BCGd₂Rh₆ (Fm-3m); LDA+U; volume: 14.1 A^3/atom
AlN₃Sc₂ (P-3m1), biaxial ε∥ = -1.5%, (0001) plane; DFT-LDA; volume: 9.8 A^3/atom
Ir₂MoTi₃ (Cmmm); DFT (PBEsol); volume: 14.7 A^3/atom
Mo₈W (I4/mmm), biaxial ε∥ = +2.4%, (100) plane; DFT (PBEsol); volume: 15.9 A^3/atom
L12 MnPt3 (Pm-3m); r2SCAN+rVV10; volume: 14.8 A^3/atom; vs expt.: volume = 14.80 Å³/atom (diffraction)
Al₄CoPt₂ (R-3m), biaxial ε∥ = +1.2%, (0001) plane; r2SCAN meta-GGA; volume: 14.8 A^3/atom
AgTeF6 (Fm-3m); r2SCAN+D3(BJ); volume: 19.8 A^3/atom
MgIn2PbCl6 (R3); PET-MAD-S 1.6 (machine-learned potential); volume: 29.2 A^3/atom
CsH₄PdRb (Pmmm); SevenNet-l3i5 (machine-learned potential); volume: 24.0 A^3/atom
F₂LiMn₃S₄ (P-3m1), [11-20] axis strained uniaxially by +2%; rVV10; volume: 16.2 A^3/atom
GaSb (R-3m), [0001] axis strained uniaxially by +1%; BEEF-vdW; volume: 31.2 A^3/atom
Co2PdSn4 (R-3m); HSE06 hybrid DFT; volume: 18.6 A^3/atom